{"formula": "CuAuSn", "sg": "I4/mmm, no. 139", "case": "+3% biaxial strain in the (001) plane", "xc": "HSE06", "density of states within about 0.2 eV of the Fermi level [states/eV per atom]": 0.270, "mean in-plane stress, positive in tension [GPa]": 3.316}
{"formula": "Ba2UNiO6", "sg": "Fm-3m, no. 225", "xc": "PBEsol", "shear modulus (Hill average) [GPa]": 56.15, "Young's modulus (Hill average) [GPa]": 147.1, "largest spin moment on one atom [μB]": 1.460, "Poisson's ratio (Hill average)": 0.310, "longitudinal speed of sound in a polycrystal [km/s]": 5.085, "transverse speed of sound in a polycrystal [km/s]": 2.667}
{"formula": "Fe2NiAlC", "sg": "P4/mmm, no. 123", "xc": "PBEsol+SOC", "density of states within about 0.2 eV of the Fermi level [states/eV per atom]": 0.812, "largest spin moment on one atom [μB]": 0.898, "largest orbital moment on one atom, in size [μB]": 0.008}
{"formula": "Au4Ga4Se7Te", "sg": "P3m1, no. 156", "case": "on the lattice of In4Ga4Se7Te", "xc": "rev-vdW-DF2", "density of states within about 0.4 eV of the Fermi level [states/eV per atom]": 0.625}
{"formula": "RbTaO3", "sg": "Pm-3m, no. 221", "case": "on the lattice of KTaO3", "xc": "rev-vdW-DF2", "calculated band gap [eV]": 2.08}
{"formula": "Fe2Co2Ni", "sg": "R3m", "case": "-1.2% biaxial strain in the (0001) plane", "xc": "SevenNet-l3i5 (machine-learned potential)", "volume [Å³/atom]": 11.0}
{"formula": "HfTaNb2Ni4Si8", "sg": "I4mm", "case": "no spin", "xc": "HSEsol", "remark": "doubtful: it includes the strain energy of another functional's geometry", "energy relative to the ferromagnetic start [meV per Ni atom]": 141.1}
{"formula": "Ti2Cu2Co2ZnAl", "sg": "P-4m2, no. 115", "xc": "SevenNet-0 (machine-learned potential)", "volume [Å³/atom]": 12.7}
{"formula": "Ca2MnN3", "sg": "P-1, no. 2", "xc": "PET-OMat-S (machine-learned potential)", "bulk modulus [GPa]": 98}
{"formula": "UPdSb2", "sg": "P4/nmm, no. 129", "xc": "HSE06", "remark": "doubtful: the cells may be in different spin or electronic states, so their differences needn't come from the stated change", "density of states within about 0.4 eV of the Fermi level [states/eV per atom]": 0.436, "largest spin moment on one atom [μB]": 2.016}
{"formula": "C12H6N2O2S2", "sg": "P21/c, no. 14", "case": "at 4 GPa", "xc": "GW (G0W0 from r²SCAN)", "calculated band gap [eV]": 2.10}
{"formula": "Re3Pt", "sg": "Pm-3m, no. 221", "case": "on the lattice of Mn3Pt", "xc": "rMS-RPBEl", "density of states within about 0.2 eV of the Fermi level [states/eV per atom]": 0.745, "mean Fermi velocity [10⁵ m/s]": 5.703}
{"formula": "Ba2PtCu", "sg": "P21/m, no. 11", "xc": "r²SCAN", "density [g/cm³]": 7.179, "mean distance to the nearest neighbour [Å]": 2.926, "lattice constant a [Å]": 6.438, "lattice constant b [Å]": 4.530, "lattice constant c [Å]": 9.043, "β of the conventional cell [°]": 110.7}
{"formula": "SiO2", "sg": "P21/c, no. 14", "case": "-0.75% biaxial strain in the (100) plane", "observed": "SiO2 (amorphous): electron mass 0.5 m_e (film, tunnelling effective mass, thermally grown thin oxide, Fowler-Nordheim tunnelling)", "xc": "r²SCAN", "electron effective mass [m_e]": 0.56}
{"formula": "MgCo2Sn", "sg": "P4/mmm, no. 123", "xc": "MACE-MPA-0 (machine-learned potential)", "shear modulus (Hill average) [GPa]": 62.59, "Young's modulus (Hill average) [GPa]": 158.1, "elastic constant C11 [GPa]": 211.4, "elastic constant C12 [GPa]": 52.08, "elastic constant C13 [GPa]": 82.93, "elastic constant C33 [GPa]": 146.8}
{"formula": "InSb", "sg": "Cmcm", "case": "-1% biaxial strain in the (100) plane", "xc": "LAK", "density of states within about 0.4 eV of the Fermi level [states/eV per atom]": 0.362}
{"formula": "Cs4Au2SbP", "sg": "Amm2, no. 38", "xc": "PBEsol", "remark": "without LO-TO splitting", "highest zone-center phonon [cm-1]": 307}
{"formula": "Ta3NbCo8Ga4", "sg": "Pm-3m", "case": "spins alternating (110) planes", "xc": "PBEsol", "calculated band gap [eV]": 0.00}
{"formula": "TiTaNiGa5", "sg": "P4/mmm, no. 123", "xc": "HSE12", "density of states within about 0.2 eV of the Fermi level [states/eV per atom]": 0.276, "spin polarisation near the Fermi level [%]": -14.85, "largest spin moment on one atom [μB]": 1.263}
{"formula": "CuInSe2", "sg": "R-3m, no. 166", "observed": "CuInSe2 (I-42d): volume 24.30 Å³/atom (293 K, diffraction)", "xc": "MACE-MPA-0 (machine-learned potential)", "volume [Å³/atom]": 20.8}
{"formula": "PI5", "sg": "P4/nmm", "case": "at 2 GPa", "xc": "rev-vdW-DF2", "volume [Å³/atom]": 35.4}
{"formula": "Cd3ZnS3Se", "sg": "R3m, no. 160", "xc": "BEEF-vdW", "density of states within about 0.2 eV of the Fermi level [states/eV per atom]": 0.096}
{"formula": "Rb2NaHoF6", "sg": "I4/m, no. 87", "xc": "PBEsol", "lattice constant a [Å]": 6.209, "lattice constant c [Å]": 8.920, "density [g/cm³]": 4.567, "mean distance to the nearest neighbour [Å]": 2.320}
{"formula": "Ca2Sb2O7", "sg": "P21, no. 4", "xc": "r²SCAN", "electron effective mass [m_e]": 0.56}
{"formula": "HfZrSi2O8", "sg": "Cm, no. 8", "xc": "PBEsol", "volume [Å³/atom]": 12.0}
{"formula": "CsCl-type NiAl", "xc": "AM05+SOC", "remark": "without LO-TO splitting", "highest zone-center phonon [cm-1]": 309}
{"formula": "TaW4Cr4", "sg": "I4/mmm", "case": "+1% biaxial strain in the (001) plane", "xc": "r²SCAN", "lattice constant a [Å]": 9.243, "lattice constant c [Å]": 3.031, "density [g/cm³]": 14.42, "mean distance to the nearest neighbour [Å]": 2.609, "shortest distance from Ta to its first shell of neighbours [Å]": 2.694, "longest distance from Ta to its first shell of neighbours [Å]": 3.031}
{"formula": "C28H24N2O4S4", "sg": "P-1, no. 2", "observed": "volume 10.78 Å³/atom (296 K, diffraction)", "xc": "rVV10", "volume [Å³/atom]": 10.0}
{"formula": "VSn2PtSe8", "sg": "P3m1, no. 156", "case": "+1.6% uniaxial strain along [0001]", "xc": "HSE06", "calculated band gap [eV]": 0.00}
{"formula": "MgHg4SeTe4", "sg": "R3m, no. 160", "xc": "PBE0-1/3", "calculated smallest direct gap [eV]": 1.031}
{"formula": "TaSi5CGe5", "sg": "P3m1, no. 156", "xc": "PBEsol", "density of states within about 0.4 eV of the Fermi level [states/eV per atom]": 0.429}
{"formula": "Hg2Zn3S5", "sg": "R3m, no. 160", "xc": "Stillinger-Weber (force field)", "shear modulus (Hill average) [GPa]": 27.79, "Young's modulus (Hill average) [GPa]": 75.36, "elastic constant C11 [GPa]": 131.2, "elastic constant C12 [GPa]": 67.85, "elastic constant C13 [GPa]": 64.30, "elastic constant C33 [GPa]": 128.5}